Within r²SCAN, CaCu$_{2}$MgN$_{2}$ (P-4m2, #115) is found to have an atomic volume of 13.6 Å³ per atom. Within GGA-PBE, ilmenite-type calcium metaplumbate (R-3, #148) is found to have a magnetization M of 0.00 μB per atom. CoF$_{6}$Ni (P-1, #2) was studied in r2SCAN+U, where its magnetization M equals 0.00 μB per atom. Within r2SCAN, for the best-conducting or the mean polarisation, palladium diarsenide (Pnnm, #58) (wavelength: 633, thickness: 10) is found to have an E$_{pl}$ of the lowest plasmon mode (best-conducting or average polarization) of 19.80 eV. Li$_{3}$O$_{3}$Rh (P-31c, #163) was studied in r²SCAN, where its magnetization M equals 0.00 μB per atom. GeMn$_{2}$Se$_{4}$ (P-42m, #111) was studied in a test of r2SCAN's magnetic order (no splitting calculated), where its average altermagnetic spin splitting (HSE06) equals 0.000 eV. Within PBE0, FNSi (Pca2$_{1}$, #29) is found to have a DFT-PBE0 energy gap E$_{g}$ of 7.84 eV. Measurements on Co2TiO4 (alloy, Fd-3m) find an ordered moment of 2.11 μB (for Co, 1.6 K, neutron powder diffraction). spinel dicobalt titanate (Fd-3m, #227) was studied in r2SCAN+U, where its maximum local magnetic moment equals 2.61 μB, its net magnetization equals 0.93 T and its lowest energy among non-FM spin configurations, referenced to FM equals 2 meV per magnetic atom. C$_{2}$CaLiN (P1, #1) was studied in r²SCAN, where its ρ$_{calc}$ equals 2.26 g/cc and its E$_{coh}$ equals 5.21 eV atom⁻¹. Within r2SCAN linear response, Ac$_{2}$CoNiO$_{6}$ (C2/m, #12) (transition: Curie) is found to have a Weiss temperature from linear-response exchange parameters of 492 K and a spin-wave bandwidth (linear response) of 505 meV. Au$_{2}$MgNb (Fm-3m, #225) was studied in r²SCAN, where its magnetization M equals 0.00 μB per atom. Within r2SCANh, Au$_{2}$C$_{4}$N$_{4}$PdRb$_{2}$ (C2/c, #15) is found to have a calculated direct band gap of 3.73 eV, a calculated E$_{gap}$ with SO coupling of 3.68 eV, a ρ$_{calc}$ of 4.57 g/cc and a decomposition energy ΔE$_{d}$ (compound minus competing phases) of 252 meV/atom. Within GGA-PBE, H$_{6}$K$_{2}$SmSr (P4/nmm, #129) is found to have a ρ$_{calc}$ of 3.08 g/cc, a decomposition energy ΔE$_{d}$ (compound minus competing phases) of 39 meV/atom and a density of states at the Fermi level of 0.10 per eV per atom. NiPdS$_{2}$ (Pmmm, #47) was studied in GGA-PBE, where its atomic volume equals 17.6 Å³ per atom. Sr2RhH5 (I4mm) was studied in HSE, where its calculated band gap equals 1.12 eV. F$_{12}$Li$_{4}$Ni$_{3}$ (P-1, #2) was studied in r2SCAN+U, where its maximum local magnetic moment equals 1.69 μB, its net magnetization equals 0.00 T and its lowest energy among non-FM spin configurations, referenced to FM equals -8 meV per magnetic atom. Within r2SCAN+rVV10, AsFeTi (Pnma, #62) (spin polarization neglected) is found to have an E$_{f}$ of -0.60 eV atom⁻¹. As measured, H6Si2O7 (phase not stated) has a formation enthalpy of -638 kcal/mol (298 K). Within r2SCAN+rVV10, Si$_{2}$O$_{3}$(OH)$_{2}$·2H$_{2}$O (Fdd2, #43) is found to have an E$_{f}$ of -1.82 eV atom⁻¹. Within r²SCAN, C$_{2}$La$_{2}$Te (C2/m, #12) is found to have an atomic volume of 23.8 Å³ per atom. Within r2SCAN+U+rVV10, Br$_{2}$CrI$_{2}$V (C2/c, #15) is found to have a magnetization M of 0.00 μB per atom. Ge$_{2}$Np (C2/c, #15) was studied in r²SCAN, where its atomic volume equals 22.1 Å³ per atom. Cl$_{4}$MnSr (P2/c, #13) was studied in r2SCAN+U, where its calculated band gap equals 4.75 eV. CoGeTi (P-62m, #189) was studied in r²SCAN, where its shear modulus of elasticity equals 87 GPa and its Young's modulus (Y) equals 222 GPa. Within r²SCAN, Fe$_{2}$Si$_{3}$Y$_{3}$ (Cmcm, #63) is found to have a ρ$_{calc}$ of 5.09 g/cc, a decomposition energy ΔE$_{d}$ (compound minus competing phases) of 39 meV/atom, an E$_{coh}$ of 5.10 eV atom⁻¹ and a density of states at the Fermi level of 0.38 per eV per atom.